First-principles data

BrOV, 2D sheet, strained +1.5% along both in-plane axes; r2SCAN meta-GGA; net moment: 0.67 μB/atom
trigonal ordered Mo$_{0.5}$W$_{0.5}$N (P$\bar{3}$m1, #164); DFT (PBE); energy of formation: -0.29 eV/atom
layered α-AlLiO$_{2}$, -0.5% isotropic strain within the (0001) plane; DFT (PBEsol); energy relative to the unstrained cell: 0.765 meV/atom; mean in-plane stress, positive in tension: -2.529 GPa
orthorhombic GeO$_{4}$Zr (Cmmm, #65); SCAN; mean electron mass: 0.39 m_e
δ-MoN (P6$_{3}$mc, #186), uniaxially strained by +2% along [0001]; PET-OMat-S (machine-learned potential); volume: 10.2 Å³/atom; vs measured: unstrained MoN (P63mc): volume = 10.01 Å³/atom (diffraction)
orthorhombic ordered Hf$_{0.2}$Zr$_{0.4}$Ti$_{0.4}$N (Immm, #71), -1% isotropic strain within the (001) plane; DFT (PBEsol); density of states within about 0.2 eV of the Fermi level: 0.368 states/eV per atom; energy relative to the unstrained cell: 3.866 meV/atom; mean in-plane stress, positive in tension: -5.835 GPa
orthorhombic ordered W$_{0.25}$Mo$_{0.75}$S$_{2}$ (Pmm2, #25), +2.4% isotropic strain within the (001) plane; GFN1-xTB (tight binding) (remark: doubtful: it relaxed to a cell whose proportions differ from the given one's by over 8%); hole mass (harmonic mean over directions): 1.097 m_e; energy relative to the unstrained cell: 7.221 meV/atom; mean in-plane stress, positive in tension: 2.565 GPa
rhombohedral CdPSbSi (R3m, #160); PET-OMAD-S (machine-learned potential); volume: 25.0 Å³/atom
hexagonal Ba$_{2}$CsI$_{2}$P (P$\bar{6}$m2, #187), +3.38% [0001]/[11$\bar{2}$0] shear strain; DFT-LDA; lowest optical phonon at the zone centre (negative if imaginary): 36.39 cm⁻¹
orthorhombic AsMg$_{2}$O$_{12}$Sb$_{3}$ (Cmm2, #35); MACE-MPA-0 (machine-learned potential); shear modulus (Hill average): 98.11 GPa; Young's modulus (Hill average): 246.2 GPa; Poisson's ratio (Hill average): 0.255; longitudinal speed of sound in a polycrystal: 7.270 km/s; transverse speed of sound in a polycrystal: 4.171 km/s; elastic Debye temperature: 617.7 K
ordered WS$_{1.5}$Se$_{0.5}$, 2D sheet, strained -2% along both in-plane axes; HSE06 hybrid DFT (remark: doubtful); electron affinity: 3.70 eV
orthorhombic AgMo (Cmmm, #65), uniaxially strained by -1% along [001]; DFT (PBEsol); lattice constant a: 3.745 Å; lattice constant b: 3.739 Å; lattice constant c: 4.458 Å; density: 10.84 g/cm³; mean distance to the nearest neighbour: 2.646 Å; shortest distance from Ag to its first shell of neighbours: 2.646 Å